Simulation summary

- hcp silver, relaxed from hcp: PET-OMAD-S (machine-learned potential) (remark: without LO-TO splitting) highest Γ-point phonon frequency 171 cm⁻¹
- MgZnO2 (R-3m): DFT (PBEsol) (remark: without LO-TO splitting) highest Γ-point phonon frequency 535 cm⁻¹
- Al$_{2}$AuCo (Fm$\bar{3}$m): DFT (PBEsol) (remark: without LO-TO splitting) highest Γ-point phonon frequency 298 cm⁻¹
- Cu$_{3}$Pt (Pm$\bar{3}$m), +1.2% uniaxial strain parallel to [001]: DFT (PBEsol) (remark: without LO-TO splitting) highest Γ-point phonon frequency 240 cm⁻¹
- Li$_{2}$CGe (P6$_{3}$/mmc): DFT (PBEsol) (remark: without LO-TO splitting) highest Γ-point phonon frequency 603 cm⁻¹
- diamond-cubic germanium, pressure: 1.5 GPa: PET-OMAD-S (machine-learned potential) (remark: without LO-TO splitting) highest Γ-point phonon frequency 291 cm⁻¹ [measured: Ge (diamond type, Fd-3m) at ambient pressure: highest zone-centre phonon = 301 cm⁻¹ (Raman scattering)]
- cubic lithium sulfide, pressure: 6 GPa: DFT (PBEsol) (remark: without LO-TO splitting) highest Γ-point phonon frequency 443 cm⁻¹ [measured: Li2S (Fm-3m) at ambient pressure: highest zone-centre phonon = 373 cm⁻¹ (powder, Raman spectroscopy)]
- AlGaN$_{2}$ (R$\bar{3}$m): PET-OMAD-S (machine-learned potential) (remark: without LO-TO splitting) highest Γ-point phonon frequency 665 cm⁻¹
- VTaTiC$_{2}$ (R3m): PET-OMat-S (machine-learned potential) (remark: without LO-TO splitting) highest Γ-point phonon frequency 660 cm⁻¹
- wurtzite cadmium selenide (P6$_{3}$mc): PET-OMAD-S (machine-learned potential) (remark: without LO-TO splitting) highest Γ-point phonon frequency 184 cm⁻¹
- PtCuAl (P3m1): PET-OMat-S (machine-learned potential) (remark: without LO-TO splitting) highest Γ-point phonon frequency 333 cm⁻¹
- AgMo$_{3}$ (P4/mmm): DFT (PBE) (remark: without LO-TO splitting) highest Γ-point phonon frequency 250 cm⁻¹
- rock salt lanthanum phosphide (Fm$\bar{3}$m), pressure: 2 GPa: PBE+rVV10L (remark: without LO-TO splitting) highest Γ-point phonon frequency 170 cm⁻¹
- AuCu3-type Pt$_{3}$Y, (001)-plane biaxial strain: +2%: PET-OMAD-S (machine-learned potential) (remark: without LO-TO splitting) highest Γ-point phonon frequency 197 cm⁻¹
- sphalerite-type cadmium telluride, (001)-plane biaxial strain: +2%: PET-MAD-S 1.6 (machine-learned potential) (remark: without LO-TO splitting) highest Γ-point phonon frequency 133 cm⁻¹ [measured: unstrained CdTe (F-43m): highest zone-centre phonon = 141 cm⁻¹ (Raman scattering)]
- SnCsAs (P6$_{3}$mc): DFT (PBEsol) (remark: without LO-TO splitting) highest Γ-point phonon frequency 204 cm⁻¹
- rock salt cesium chloride: DFT (PBEsol) (remark: without LO-TO splitting) highest Γ-point phonon frequency 98 cm⁻¹ [measured: CsCl (Pm-3m): highest zone-centre phonon = 101 cm⁻¹ (film, far-infrared transmission)]
- zinc germanium nitride (R$\bar{3}$m): DFT (PBE) (remark: without LO-TO splitting) highest Γ-point phonon frequency 604 cm⁻¹ [measured: ZnGeN2 (Pna21): highest zone-centre phonon = 785.9 cm⁻¹ (single crystal, polarized micro-Raman)]
- hcp cadmium, -0.8% uniaxial strain parallel to [0001]: r2SCAN meta-GGA (remark: without LO-TO splitting) highest Γ-point phonon frequency 87 cm⁻¹
- AlBP$_{2}$ (R3m), +0.8% uniaxial strain parallel to [0001]: DFT (PBEsol) (remark: without LO-TO splitting) highest Γ-point phonon frequency 698 cm⁻¹
- Pt2Ga3 (P-3m1): DFT (PBEsol) (remark: without LO-TO splitting) highest Γ-point phonon frequency 223 cm⁻¹
- half-Heusler YNiBi (F-43m): DFT (PBEsol) (remark: without LO-TO splitting) highest Γ-point phonon frequency 186 cm⁻¹
- Zn$_{5}$Ca (P6/mmm): PET-OMAD-S (machine-learned potential) (remark: without LO-TO splitting) highest Γ-point phonon frequency 233 cm⁻¹
- Zn$_{2}$SrSb$_{2}$ (P$\bar{3}$m1): DFT (PBEsol) (remark: without LO-TO splitting) highest Γ-point phonon frequency 171 cm⁻¹